With WC, we obtain for the (10-10) surface of wurtzite CdTe (space group P63mc) (11.9 Å film) a theoretical lowest direct band-gap energy E_dir of 1.281 eV. Experiment gives CdTe (P63mc) a band gap of 1.47 eV (film, UV-Vis absorption).

Calculations on trigonal HgCdSe2 (space group P3m1) with HSEsol yield a theoretical lowest direct band-gap energy E_dir of 0.395 eV.

With HSEsol, we obtain for cuprite (copper(I) oxide) a theoretical lowest direct band-gap energy E_dir of 2.051 eV. Measurements on Cu2O (Pn-3m) find a band gap of 2.2 eV (0 K).

Calculations on the (10-10) surface of trigonal cesium hexafluorozirconate (space group P-3m1) (5.4 Å thick film) with LDA yield a theoretical lowest direct band-gap energy E_dir of 6.678 eV.

With HSE06, we obtain for PbCdS2 (space group Pmn21) a theoretical lowest direct band-gap energy E_dir of 2.163 eV.

With PBE0@PBE, we obtain for orthorhombic antimony triselenide (space group Pnma) a theoretical lowest direct band-gap energy E_dir of 1.877 eV. Experimentally, it has a smallest direct gap of 1.17 eV (orthorhombic, 298 K).

With HSE06@PBE, we obtain for a (0001) surface slab of rhodium(III) sulfide (approximately 8 Å thick, with Al on the outermost Rh sites) a theoretical lowest direct band-gap energy E_dir of 2.210 eV.

With rev-vdW-DF2, we obtain for an isolated sheet of trigonal InGaS2 (space group P-3m1) (thickness 1 layer) a theoretical lowest direct band-gap energy E_dir of 2.064 eV.

With PBE+D3(BJ), we obtain for an isolated sheet of 1T-hafnium disulfide (space group P-3m1) (thickness 1 layer) a theoretical lowest direct band-gap energy E_dir of 2.074 eV.

With HSE06, we obtain for the (010) surface of monoclinic ScAlN2 (space group C2/m) (4.5 Å thick film) a theoretical lowest direct band-gap energy E_dir of 1.325 eV.

With HSE06@PBE, we obtain for the (0001) surface of Si3As3N (space group P63/m) (9.6 Å film) a theoretical lowest direct band-gap energy E_dir of 1.922 eV.

With LDA, we obtain for the (10-10) surface of wurtzite indium nitride (12.3 Å thick film) a theoretical lowest direct band-gap energy E_dir of 0.208 eV. Measurements on bulk InN (wurtzite, P63mc) find a band gap of 0.69 eV (298 K).

Calculations on the (11-20) surface of rhombohedral GaAlN2 (space group R3m) (9.4 Å thick film) with WC yield a theoretical lowest direct band-gap energy E_dir of 2.215 eV.

Calculations on the (0001) surface of β-silicon nitride (7.3 Å thick film) with PBE0@PBE yield a theoretical lowest direct band-gap energy E_dir of 4.004 eV. Experimentally, bulk Si3N4 (γ, spinel, Fd-3m) has a band gap of 5.05 eV (direct).

With HSE06, we obtain for the (010) surface of monoclinic CdZnSe2 (space group Cm) (6.2 Å thick film) a theoretical lowest direct band-gap energy E_dir of 2.923 eV. In experiments on bulk CdZnSe2 (alloy, F-43m), the band gap is 2.1 eV (experimental value quoted from Adachi's 2009 compilation).

With r2SCAN+D3(BJ), we obtain for an isolated sheet of m-gallium telluride (thickness 1 layer) a theoretical lowest direct band-gap energy E_dir of 1.793 eV. Experimentally, GaTe (C2/m) has a band gap of 1.67 eV (nanostructure, 4 layers, room-temperature photoluminescence peak).